Simulation summary

Calculations on CuPt-ordered Ga2AsSb (11-20) (R3m) (6.4 Å thick film) with MACE-MPA-0 (machine-learned potential) yield a surface formation energy of 0.45 J m-2.
Calculations on monoclinic AlGaO3 (100) (C2/m) (5.9 Å thick film) with GGA-PBEsol yield an ionization potential of 7.22 eV.
With GGA-PBE, we obtain for the (010) surface of Sb4Se3Te3 (C2/m) (8.3 Å film) an electron affinity (EA) of 3.99 eV.
Calculations on a (110) thin film of InAs (around 9 angstroms thick, outermost arsenic swapped out for antimony) with revTPSS yield a calculated Eg (direct) of 0.774 eV.
Calculations on MgZn2O3 (Pmm2) with HSE06@PBE yield a calculated largest gap near EF of 3.034 eV and a calculated energy gap between occupied and unoccupied states of 3.034 eV. Experiment gives MgZn2O3 (alloy, P63mc) a band gap of 3.99 eV (film, optical transmission).
Calculations on a neutral Si interstitial (Si(i)) in c-Si (32-atom cell, μi = μi(pure element)) with GGA-PBEsol yield a ΔEf of 3.32 eV.
Calculations on BaSrSnTiO6 (F-43m) with RPBE (remark: doubtful) yield a mh* (harmonic average over directions) of 1.168 m_0.
With HSE06@PBE, we obtain for Cd3SeTe2 (100) (Imm2) (6.8 Å thick film) an ionization potential of 5.80 eV.